Computed values

alpha-tin selenide, sheet, 3-layer stack / r2SCAN meta-GGA / electron affinity χ: 3.55 eV [experiment: SnSe (orthorhombic (GeS-type, Pnma)): electron affinity = 4.03 eV ((100) face, photoemission plus optical absorption)]
wurtzite ZnS (space group P63mc), (11-20) surface, 5.7 Å film / GGA-PBE / electron affinity χ: 3.33 eV [experiment: ZnS (zincblende, F-43m): electron affinity = 3.9 eV]
Ga6PAs5(010) surface (space group Cm, No. 8), 18.2 Å slab / DFT-LDA / electron affinity χ: 4.31 eV
α-alumina(0001) surface, 4.4 Å slab / GGA-PBE / electron affinity χ: 2.22 eV [experiment: Al2O3 (amorphous): electron affinity = 3 eV]
ordered RbCl0.5Br0.5(110) surface (space group P4/mmm, No. 123), 11.6 Å slab / r2SCAN meta-GGA / electron affinity χ: 1.00 eV
ordered Ge0.25Si0.75(11-20) surface (space group P3m1, No. 156), 3.9 Å layer with hydrogen surface passivation / HSE06 hybrid DFT / electron affinity χ: 2.33 eV
ordered Cd0.5Zn0.5S(11-20) surface (space group R3m, No. 160), 6.0 Å slab / PBEsol+D3(BJ) / electron affinity χ: 4.04 eV
4H-silicon carbide(10-10) surface (space group P6_3mc, No. 186), 8.0 Å layer with hydrogen surface passivation / GGA-PBE / electron affinity χ: 1.95 eV